formula	symmetry	system	functional	remark	result	experimental value
hexagonal Zr-Ir-Sn compound ZrIrSn	P-62c	-	SCAN	-	formation energy per atom -0.94 eV/atom	-
Nb	-	-	r2SCAN+rVV10	-	longitudinal elastic wave velocity 4.98 km/s; transverse sound speed cT 1.73 km/s; Debye temperature 214 K	longitudinal speed of sound 5068 m/s (293 K), transverse speed of sound 2092 m/s (293 K), Debye temperature 276 K (calorimetric, limit T to 0 K)
hcp Sc	P6_3/mmc	-	rev-vdW-DF2	-	spin moment per Sc atom 0.00 μB	-
orthorhombic VIr	-	-	r2SCAN+rVV10	-	E_coh 6.86 eV/atom	-
monoclinic BaSnS2 (barium tin sulfide)	P2_1/c	-	GGA-PBEsol	-	a-axis length 6.048 Å; b 12.047 Å; c-axis lattice parameter 6.203 Å; ∠(a, c) 96.86 degrees	a = 6.092, b = 12.162, c = 6.246 Å (monoclinic, P21/c setting, powder XRD, on the paper's own axes)
cubic CsSnCl3	-	-	MS2	-	a-axis length 5.601 Å	a = 5.589 Å (powder XRD)
CaMn2O4	Pbcm	-	HSE	-	calculated minimum vertical gap between the valence and conduction bands 3.90 eV	-
SmScO3	Pnma	-	r2SCAN0	of the electrons alone, at long wavelengths	n 2.00; birefringence Δn 0.0487	SmScO3 (Pnma): refractive index 2.07 (film, ellipsometry at 400 nm)
BeAl2O4	Pnma	-	RPBE	-	K0 202 GPa	bulk modulus 242 GPa
cubic YbAs (ytterbium arsenide)	Fm-3m	-	r2SCAN+D3	-	formation energy per atom -1.44 eV/atom	formation enthalpy -61.8 kcal/mol, or -1.34 eV/atom (NaCl structure)
β-CdTeO3	Pnma	-	RPBE	it relaxed far from the starting structure	atomic volume 17.2 A^3/atom	volume 14.95 Å³/atom (293 K, diffraction)
orthorhombic Ag4V2O7 (silver vanadium oxide)	Pbca	-	r2SCAN+rVV10	-	formation energy per atom -1.49 eV/atom	-
hcp Zn	P6_3/mmc	-	MS2	without LO-TO splitting	highest optical phonon frequency at Γ 145 cm-1	highest zone-centre phonon 4.57 THz (hcp, 80 K, Γ3+ mode)
defect stannite HgIn2Te4	-	using the r2SCAN-rVV10 relaxed structure	r2SCAN+rVV10 with independent particles and G0W0's gap	-	high-frequency dielectric constant 9.31	electronic permittivity 8.57 (defect stannite, single crystal, in the basal plane, 300 K, infrared reflectivity)
CuMnO2	C2/m	on the r2SCAN+U structure	PBEsol with ACBN0's U's	-	calculated E_gap 0.83 eV	-
cubic SrTiO3	Pm-3m	-	LAK	-	aggregate shear modulus 120 GPa; tensile modulus (isotropic) 297 GPa; Poisson coefficient ν in the isotropic approximation 0.235; c11 341 GPa; c12 110 GPa; c13 110 GPa	shear modulus 117 GPa (perovskite, isotropic aggregate value), Young's modulus 285 GPa, Poisson's ratio 0.226 (perovskite, cubic, 298 K, Hill average of single-crystal constants, ultrasonic pulse), C11 322 GPa (cubic perovskite, resonant ultrasound spectroscopy), C12 102 GPa (single crystal)
beryllonite (NaBePO4)	-	-	GGA-PBE	-	atomic volume 11.1 A^3/atom	volume 10.65 Å³/atom (diffraction)
orthorhombic KVO3 (potassium vanadium oxide)	Pbcm	-	r2SCAN+D3	-	high-frequency dielectric constant 3.21	-
cubic RhSb3 (rhodium antimonide)	Im-3	-	LAK	-	atomic volume 26.8 A^3/atom	volume 24.59 Å³/atom (diffraction)
Mg2Si	Fm-3m	-	PET-MAD, Reuss's bound at 300 K, on a structure that the potential relaxed and DFT didn't	-	K0 54 GPa	bulk modulus 57 GPa
monoclinic Bi2Hg3S2Cl8	C2/m	-	rev-vdW-DF2	-	formation energy per atom -0.84 eV/atom	-
tetragonal UAs2 (uranium arsenide)	P4/nmm	-	r2SCAN+D3	-	atomic volume 21.4 A^3/atom	volume 21.15 Å³/atom (diffraction)
K2CrO4	Pnma	-	r2SCAN+D4	-	atomic volume 16.3 A^3/atom	volume 16.84 Å³/atom (diffraction)
rhombohedral B4C	R-3m	-	r2SCANh	-	high-frequency dielectric constant 7.42	-